We ran HSE06 on CaMg2Sb2 (P-3m1) and found that its computed least direct gap is 2.05 eV, its density is 3.88 g/cm³ and its energy above competing phases is -95 meV/atom. Experimentally, it has a density of 3.95 g/cm³ (Al2CaSi2 type, direct density measurement).
We ran r2SCAN on delafossite CuFeO2 (R-3m) and found that its computed least direct gap is 0.76 eV.
We ran HSE06 on LiGeBO4 (I-4) and found that its computed least direct gap is 7.11 eV, its computed band gap with spin-orbit coupling is 6.81 eV, its density is 3.66 g/cm³ and its energy above competing phases is -26 meV/atom.
When orthorhombic CNSF5 (Pnma) is calculated with HSE06, the computed least direct gap is 7.69 eV.
We ran HSE06 on TlBrCl (Fmm2) and found that its computed least direct gap is 3.20 eV.
When cubic ordered Mg0.25Cd0.75Se (P-43m) is calculated with HSE06, the computed least direct gap is 2.04 eV and the computed band gap with spin-orbit coupling is 1.90 eV.
We ran HSE06 on cubic CdS (F-43m) and found that its computed least direct gap is 2.11 eV. Experimentally, it has a band gap of 2.4 eV (zincblende, 300 K, direct).
We ran HSE06 on Ga3PSe3 (Pmn21) and found that its computed least direct gap is 1.65 eV and its computed band gap with spin-orbit coupling is 1.65 eV.
We ran HSE06 on cubic CdLu2O4 (Fd-3m) and found that its computed least direct gap is 3.83 eV and its computed band gap with spin-orbit coupling is 3.80 eV.
We ran HSE06 on rhombohedral ordered Ga0.5Al0.5Sb (R3m) and found that its computed least direct gap is 1.05 eV.
When tetragonal In2Cd5Se8 (I-4m2) is calculated with r2SCAN+rVV10, the computed least direct gap is 1.19 eV.
When Ruddlesden–Popper Ti2Sr3O7 is calculated with HSE06, the computed least direct gap is 3.73 eV and the computed band gap with spin-orbit coupling is 3.44 eV. In the lab, it shows a band gap of 3.44 eV (powder, 295 K, diffuse reflectance).
When Ca4YO(BO3)3 (Cm) is calculated with HSE06, the computed least direct gap is 6.20 eV, the density is 3.28 g/cm³ and the energy above competing phases is -3 meV/atom. In experiments on it, the density is 3.269 g/cm³.
We ran HSE06 on Rb2ZnAlF7 (Imma) and found that its computed least direct gap is 7.60 eV.
When monoclinic BeAg2SiS4 (Pc) is calculated with HSE06, the computed least direct gap is 3.58 eV.
When rhombohedral CaSnB2O6 (R-3) is calculated with HSE06, the computed least direct gap is 6.29 eV, the computed band gap with spin-orbit coupling is 5.91 eV, the density is 4.16 g/cm³ and the energy above competing phases is -13 meV/atom. Experiment gives it a density of 4.2 g/cm³ (nordenskiöldine, dolomite type, natural mineral).
When LiMg3(PO4)(P2O7) (Pnma) is calculated with HSE06, the computed least direct gap is 7.47 eV.
When monoclinic ZrCuKTe3 (P21/m) is calculated with HSE06, the computed least direct gap is 0.53 eV and the computed band gap with spin-orbit coupling is 0.27 eV.
When triclinic SnCuF6 (P-1) is calculated with HSE06, the computed least direct gap is 4.69 eV.
When monoclinic Cu12AuO16P3 (Cm) is calculated with HSE06, the computed least direct gap is 0.39 eV.
We ran HSE06+D3 on monoclinic Ga4CdSb4S (Cm) and found that its computed least direct gap is 1.11 eV, its computed band gap with spin-orbit coupling is 0.96 eV, its density is 5.60 g/cm³ and its energy above competing phases is 29 meV/atom.
When triclinic HgS2O7 (P-1) is calculated with HSE06, the computed least direct gap is 4.72 eV and the computed band gap with spin-orbit coupling is 4.45 eV.
We ran r2SCANh on rhombohedral Bi7TlGe6O24 (R3) and found that its computed least direct gap is 3.04 eV, its computed band gap with spin-orbit coupling is 2.84 eV, its density is 7.19 g/cm³ and its energy above competing phases is 23 meV/atom.
We ran HSE06 on orthorhombic Ba3GeO4 (Pmn21) and found that its computed least direct gap is 3.79 eV.
We ran HSE06 on BiSb3S6 (P21/m) and found that its computed least direct gap is 1.51 eV and its computed band gap with spin-orbit coupling is 1.24 eV.
When triclinic K2GeSe3 (P-1) is calculated with HSE06+D3, the computed least direct gap is 2.85 eV, the computed band gap with spin-orbit coupling is 2.64 eV, the density is 3.65 g/cm³ and the energy above competing phases is -7 meV/atom. Experimentally, K2GeSe3 (P-1) has a density of 3.48 g/cm³ (triclinic, directly measured density).
We ran HSE06 on G-La2Si2O7 and found that its computed least direct gap is 6.91 eV.
We ran HSE06 on tetragonal CaHI (P4/nmm) and found that its computed least direct gap is 4.52 eV and its computed band gap with spin-orbit coupling is 3.91 eV.
We ran HSE06 on monoclinic ordered Mg0.8Zn0.2O (C2/m) and found that its computed least direct gap is 5.83 eV.
When monoclinic Ti2ThO6 (C2/m) is calculated with HSE06, the computed least direct gap is 4.94 eV and the computed band gap with spin-orbit coupling is 4.61 eV.
We ran HSE06 on orthorhombic DyAsTe (Pnma) (remark: 4f levels left out) and found that its computed least direct gap is 0.57 eV and its computed band gap with spin-orbit coupling is 0.49 eV.
We ran HSE06 on Ba8Ti3Nb4O24 (P3m1) and found that its computed least direct gap is 3.57 eV and its computed band gap with spin-orbit coupling is 3.56 eV.